Formula; Symmetry; System; Functional; Remark; Result; measured
LaInO3; P21/m; -; PBEsol; -; "VRH shear modulus G 40.97 GPa; Hill-averaged Young's modulus 106.6 GPa; Poisson's ratio from the Hill-averaged bulk and shear moduli 0.301; longitudinal wave velocity of the polycrystalline aggregate 4.808 km/s; polycrystalline transverse sound velocity 2.563 km/s"; -
Sr2Bi2O7; Imma, No. 74; (010) in-plane biaxial strain of +1%, no out-of-plane cell relaxation; HSE06; without LO-TO splitting; highest optical phonon frequency at Γ 693 cm⁻¹; -
ScAuIn5; P4/mmm, No. 123; -; BEEF-vdW; -; formation enthalpy -0.15 eV per atom; -
Hf2RuZn; P4/mmm; -; r2SCAN; -; cell volume per atom 17.3 A^3/atom; -
ordered Hg0.25Zn0.75Se0.25S0.75; Pmm2, No. 25; -; Stillinger-Weber (force field); -; cell volume per atom 21.9 A^3/atom; -
In5Ga2AsSb6; R3m, No. 160; -; PBEsol; without LO-TO splitting; highest optical phonon frequency at Γ 234 cm⁻¹; -
marcasite-type iron diselenide; -; (010) plane strained biaxially by +2%; r2SCAN; -; cell volume per atom 17.0 A^3/atom; unstrained FeSe2 (Pnnm): volume = 16.51 Å³/atom (148 K, diffraction)
Ba2NH; P-3m1; -; PBEsol; -; lowest zone-center optical phonon frequency (negative if imaginary) 79.54 cm⁻¹; -
Al2Ga2P2BiSb; Pmm2, No. 25; -; PBEsol; -; "N(E) within ~0.2 eV of E_F 0.026 states/eV per atom; VRH shear modulus G 34.05 GPa; Hill-averaged Young's modulus 86.43 GPa; Poisson's ratio from the Hill-averaged bulk and shear moduli 0.269; longitudinal wave velocity of the polycrystalline aggregate 4.694 km/s; polycrystalline transverse sound velocity 2.638 km/s"; -
SrCa2O3; P-3m1, No. 164; -; r2SCAN; -; formation enthalpy -3.11 eV per atom; -
ScAgO2; P63/mmc; at 12 GPa; r2SCAN; without LO-TO splitting; highest optical phonon frequency at Γ 738 cm⁻¹; -
ordered Ba0.75Sr0.25GaSi; P-6m2, No. 187; [0001] axis strained uniaxially by -1.5%; PBEsol; without LO-TO splitting; highest optical phonon frequency at Γ 353 cm⁻¹; -
CsRb5Au2C8N8; P1; -; r2SCAN; doubtful: the cell and its end members may not have kept one structure; mixing enthalpy with respect to R3c Cs3AuC4N4 and R3c Rb3AuC4N4 1.218 meV/atom; -
Zr5Si; Cmmm, No. 65; same cell size and shape as Ta5Si; r2SCAN+SOC; -; N(E) within ~0.2 eV of E_F 1.108 states/eV per atom; -
ScZn3; P6_3/mmc, No. 194; same cell size and shape as TiZn3; r2SCAN; -; N(E) within ~0.2 eV of E_F 0.456 states/eV per atom; -
Co4Ga3Ge; P4/mmm, No. 123; [110] axis strained uniaxially by -0.5%; PET-OMat-S (machine-learned potential); -; "elastic strain energy 0.127 meV/atom; σ (uniaxial, tension positive) -0.648 GPa"; -